DFT results

tetragonal SiS<sub>2</sub> (space group I-42d), -0.8% isotropic strain within the (001) plane by PET-OMAD-S (machine-learned potential) => lowest zone-center optical phonon frequency (negative if imaginary) 112.3 1/cm
Hf2ZrSe3Te3 (space group Cm), +2% uniaxial strain along [010] by PBE+D3(BJ) => electronic density of states near the Fermi level (within about 0.2 eV) 0.191 states/eV per atom, strain energy 2.328 meV atom⁻¹, uniaxial stress (+ tensile, − compressive) 1.430 GPa
ordered MoSe<sub>0.75</sub>Te<sub>1.25</sub> (space group Pm) by rev-vdW-DF2 (remark: doubtful) => effective mass of electrons 0.52 m_e
Ni3Fe (space group Pmmn) by GGA-PBE => magnetization M 1.14 μ_B/atom; vs measured: Ni3Fe (Cu3Au type, Pm-3m): saturation moment per atom 1.2 μB (0 K, ordered state)
VFeB (space group P-62m) by MS2 => electronic density of states near the Fermi level (within about 0.2 eV) 0.503 states/eV per atom, spin polarization near the Fermi level 63.56 %
TaTi<sub>2</sub>PdSi<sub>4</sub> (space group Pmmm) by TPSS => electronic density of states near the Fermi level (within about 0.2 eV) 0.685 states/eV per atom
RuNi (space group C2/m) by PET-OMat-S (machine-learned potential) => mean atomic volume 12.4 A^3/atom
KSrCO3F (space group P-6m2), +4.5% uniaxial strain along [0001], other dimensions held by r²SCAN (remark: doubtful) => reciprocal of the direction-averaged inverse hole effective mass 1.980 m_e
RhGe (space group Pnma), +2.4% uniaxial strain along [100] by PET-OMAD-S (machine-learned potential) => mean atomic volume 14.8 A^3/atom; vs measured: unstrained RhGe (Pnma): volume 15.01 Å³/atom (diffraction)
ordered Ge<sub>0.4</sub>Si<sub>0.6</sub> (space group C2/m), +2.4% isotropic strain within the (001) plane by LAK => reciprocal of the direction-averaged inverse hole effective mass 0.177 m_e
Ba<sub>3</sub>Ti<sub>2</sub>SnO<sub>9</sub> (space group Pmm2), uniaxial [010] strain of +3% by rigid-ion Morse (force field) (remark: doubtful) => mean atomic volume 13.4 A^3/atom
LuYAl2O6 (space group No. 121) by HSE06@PBE => calculated band gap E<sub>g</sub> 5.67 eV
ordered In<sub>0.75</sub>Ga<sub>0.25</sub>Te (space group P3m1), -3% isotropic strain within the (0001) plane by PBE+D3 => reciprocal of the direction-averaged inverse hole effective mass 0.172 m_e, strain energy 12.41 meV atom⁻¹, ⟨σ<sub>∥</sub>⟩ (tension positive) -2.012 GPa
Rb<sub>2</sub>NbCl<sub>6</sub> (space group Fm-3m) by GGA-PBEsol => electronic density of states near the Fermi level (within about 0.2 eV) 0.872 states/eV per atom
MnAuNiIn (space group P4<sub>2</sub>/mmc) by GGA-PBEsol => electronic density of states near the Fermi level (within about 0.4 eV) 0.768 states/eV per atom, spin polarization near the Fermi level -48.23 %, largest local magnetic moment (spin contribution) 3.567 μ_B, ΔE vs. F-43m order 29.98 meV atom⁻¹
LiNbO3-type InFeO3 (space group R3c) by r²SCAN (remark: not the ground state) => unit-cell parameter a 5.302 Å, cell length c 14.14 Å, ρ 6.330 g/cm3, average nearest-neighbour interatomic distance 1.978 Å, minimum distance from O to its nearest neighbors 1.941 Å, distance from oxygen to the furthest atom in its first coordination sphere 2.239 Å
ordered CrHf<sub>0.5</sub>Zr<sub>0.5</sub>N<sub>2</sub> (space group P2/m), fixed Cr<sub>2</sub>HfTiN<sub>4</sub> cell by GGA-PBE => magnetization M 0.50 μ_B/atom
ZrSe<sub>2</sub> (space group P4<sub>2</sub>/nmc) by HSE06@PBE => calculated band gap E<sub>g</sub> 1.16 eV; vs measured: ZrSe2 (P-3m1): band gap 1.18 eV
ordered Sn<sub>0.5</sub>Ge<sub>0.5</sub>Se<sub>1.25</sub>S<sub>0.75</sub>, 2D form, +2.4% in-plane biaxial strain by DFT-LDA => effective mass of electrons 0.38 m_e
ordered In<sub>0.5</sub>Ga<sub>0.5</sub>P (space group P3m1), uniaxial [11-20] strain of +1% by HSE06@PBE => calculated smallest direct gap 1.369 eV; vs measured: unstrained In0.5Ga0.5P (alloy, F-43m): band gap 1.85 eV (direct)
Ga13Ge2 (space group R-3m) by r²SCAN (remark: doubtful) => electronic density of states near the Fermi level (within about 0.4 eV) 0.247 states/eV per atom
LiBGeO<sub>4</sub> (space group I-4) by GGA-PBEsol => mean atomic volume 10.2 A^3/atom; vs measured: volume 9.99 Å³/atom (diffraction)
InBGaAl<sub>2</sub>As<sub>5</sub> (space group R3m), fixed InBGaAl<sub>2</sub>P<sub>5</sub> cell by GGA-PBEsol => lowest zone-center optical phonon frequency (negative if imaginary) 16.18 1/cm
Co<sub>3</sub>Pt<sub>2</sub>Si<sub>10</sub> (space group C2/m) by GGA-PBE => electronic density of states near the Fermi level (within about 0.4 eV) 0.228 states/eV per atom